Calculated properties

orthorhombic LaV₂O₆(IO₃) in Pbcm, #57, Ni substituting for vanadium, Wyckoff 4c, x = 0.47, y = 0.25, z = 0, at equilibrium with the competing phases the host would decompose into by r2SCAN with HSE06 band edges -> E_f(q = +1, E_F = E_VBM) 0.65 eV
tetragonal Ag₂MgAsS₄ in I4̄, #82 by r2SCAN -> second-order elastic constant C16 -3.1 GPa
monoclinic Cu₂(OH)₃Cl in P2₁/m, #11, T/K = 300 by r2SCAN+rVV10 -> four-phonon scattering as a percentage of all scattering of heat-carrying phonons 9, percentage contribution of tunneling to thermal conductivity 5
Na2IrF6 in P42/mnm, 193Ir Mössbauer spectrum by r2SCAN -> electric quadrupole splitting at the iridium nucleus -6.63 mm/s, principal component of the electric field gradient at the iridium site -42.9 ×10²¹ V/m², asymmetry parameter η of the Ir EFG tensor 0.13
Ruddlesden-Popper Sr₂TiO₄, with r2SCAN cell and atomic positions by G0W0@PBE -> calculated band gap E_g 3.80 eV [measured: band gap 3.46 eV (K2MgF4-type layered perovskite, powder, diffuse reflectance spectroscopy)]
trigonal AgPdTeO₆ in P3̄1c, #163 by r2SCAN -> T_Curie 157 K, molecular-field ordering temperature 199 K, Curie–Weiss temperature 199 K, magnon stiffness 442 meV Å², exchange stiffness parameter 1.6 pJ/m
monoclinic NaTeCl₆ in C2/m, #12 by r2SCAN+rVV10 -> ΔE_f -1.00 eV atom⁻¹
hexagonal Mn₂AuC in P6₃/mmc, #194 by r2SCAN -> modulus of the gold nuclear quadrupole coupling e²Qq/h 214 MHz, highest Au NQR frequency 107 MHz, principal component of the electric field gradient at the carbon site 0.28 ×10²¹ V/m²
monoclinic Na₅IrO₆ in C2/m, #12 by r2SCAN -> total DOS at the Fermi energy calculated with SOC 0.30 per eV per atom
rhombohedral LaAlO₃, N substituting for O by HSE06 -> metastable (3+/2+) thermodynamic transition level above the valence band edge 1.35 eV, metastable (3+/2+) thermodynamic transition level below the conduction band edge 4.12 eV, metastable (2+/+) thermodynamic transition level above the valence band edge 1.39 eV, metastable (2+/+) thermodynamic transition level below the conduction band edge 4.08 eV, metastable (+/0) thermodynamic transition level above the valence band edge 1.26 eV, metastable (+/0) thermodynamic transition level below the conduction band edge 4.21 eV
orthorhombic Zr₄Co₃Ni in Pmm2, #25 by r2SCAN + spin-orbit coupling -> magnetocrystalline anisotropy K 0.059 MJ/m³, magneto-crystalline anisotropy energy E_MCA 0.016 meV per magnetic atom
monoclinic Pb₃BiV₃O₁₂ in Cc, #9, with r2SCAN cell and atomic positions by G0W0@r2SCAN, plus r2SCAN's shift by spin-orbit coupling -> calculated band gap E_g 3.91 eV
rhombohedral RbBO₂ in R3̄c, #167, T/K = 300 by r2SCAN -> four-phonon scattering as a percentage of all scattering of heat-carrying phonons 6, percentage contribution of tunneling to thermal conductivity 27
monoclinic K₃BiF₇ in Cm, #8 by r2SCAN -> distance to the convex hull 45 meV per atom, atomisation energy per atom 3.69 eV atom⁻¹, mass per unit volume 3.79 g/cc, formation energy with SOC -2.640 eV atom⁻¹
rhombohedral Cs₂ScV₃F₁₂ in R3̄m, #166 by r2SCAN -> magnon stiffness 19 meV Å²
orthorhombic WIrPt in Imm2, #44 by r2SCAN -> principal component of the electric field gradient at the platinum site -7.85 ×10²¹ V/m², asymmetry parameter η of the Pt EFG tensor 0.42
cubic Ag₃Ge₅P₆ in I4̄3m, #217, T/K = 300 by r2SCAN -> frequency ω at which the normalized cumulative κ_L of 100 nm grains reaches 50% 63 cm^-1, frequency ω at which the normalized cumulative κ_L of 100 nm grains reaches 90% 343 cm^-1
TlYHgF6 in P312 by r2SCAN -> modulus of the mercury nuclear quadrupole coupling e²Qq/h 93.2 MHz, highest Hg NQR frequency 46.6 MHz
MnPdAuZn in I-4m2 by r2SCAN -> modulus of the palladium nuclear quadrupole coupling e²Qq/h 13.3 MHz, highest Pd NQR frequency 4.00 MHz, principal component of the electric field gradient at the gold site 4.41 ×10²¹ V/m², asymmetry parameter η of the Au EFG tensor 0.00, modulus of the gold nuclear quadrupole coupling e²Qq/h 58.4 MHz, highest Au NQR frequency 29.2 MHz
monoclinic Na₃USn₂Se₆ in C2/m, #12 by r2SCAN+rVV10 -> distance to the convex hull 10 meV per atom
KAuHfTe3 in P21/m by r2SCAN+rVV10 -> modulus of the gold nuclear quadrupole coupling e²Qq/h 64.5 MHz, highest Au NQR frequency 34.5 MHz, asymmetry parameter η of the Hf EFG tensor 0.18
TlGdMo2O8 in P-3m1 by r2SCAN + spin-orbit coupling -> Gd orbital moment for magnetization along the c axis 0.015 μB, orbital magnetic moment of gadolinium with spins along the a axis 0.016 μB
tetragonal Ca₂Ge₇O₁₆ in P4̄b2, #117, vanadium substituting for Ge, Wyckoff site 4g, x = 0.37, y = 0.87, z = 0, growth conditions minimizing the defect's E_form by r2SCAN with HSE06 band edges -> E_f(q = 0, E_F = E_VBM) 0.41 eV
BaCu2S2 in Pnma by r2SCAN + spin-orbit coupling -> equilibrium electron-hole pair density of the undoped crystal at 600 K 3.1e+14 per cm³